rVV10 predicts that C4H5BrClN3 (space group #2) (at 1 GPa) (remark: doubtful) has an electron effective mass of 4.07 electron masses. GGA-PBEsol gives CoPtAl2 (space group #1) a density of states within about 0.4 eV of the Fermi level of 0.655 states/eV per atom, a spin polarisation near the Fermi level of -16.18 %, a largest spin moment on one atom of 0.453 μB and an energy relative to the P21 order of -2.527 meV/atom. revPBE0 gives C4H10N2O2 (space group Pnma) (+1.6% biaxial strain in the (100) plane) a calculated band gap of 6.9 eV. r2SCAN-L gives MnGe3S2Te2 (space group R-3m) a calculated band gap of 0.3 eV. r2SCAN meta-GGA predicts that Cd3ZnS2Te2 (space group #6) has a volume of 28 Å³ per atom. Experimentally, unstrained SiO2 (P42/mnm) has a highest zone-centre phonon of 966.2 cm⁻¹ (Raman). r2SCAN meta-GGA gives SiO2 (space group #141) (+0.5% uniaxial strain along [100]) (remark: without LO-TO splitting) a highest zone-center phonon of 1259 cm⁻¹. GGA-PBEsol gives Y2Ag5Si2 (space group #123) a calculated band gap of 0.0 eV. PET-OMAD-S (machine-learned potential) gives Ca2Ir4ZnSn3 (space group #115) a formation energy of -0.4 eV per atom. r2SCAN meta-GGA predicts that Nb5MoRu4 (space group #123) has a density of states within about 0.2 eV of the Fermi level of 1.060 states/eV per atom. GGA-PBEsol gives MgHg2Te3 (space group #44) a shear modulus (Hill average) of 12.93 GPa, a Young's modulus (Hill average) of 34.98 GPa, a Poisson's ratio (Hill average) of 0.353, a longitudinal speed of sound in a polycrystal of 2.947 km/s and a transverse speed of sound in a polycrystal of 1.405 km/s. HSE06 hybrid DFT gives BeCd3Te4 (space group #121) (+3.38% shear strain between [100] and [001]) a calculated smallest direct gap of 1.924 eV, an energy relative to the unstrained cell of 2.869 meV/atom and a shear stress of 0.858 GPa. r2SCAN meta-GGA gives TiCo2Ni (space group #119) (remark: doubtful) a formation energy of -0.2 eV per atom.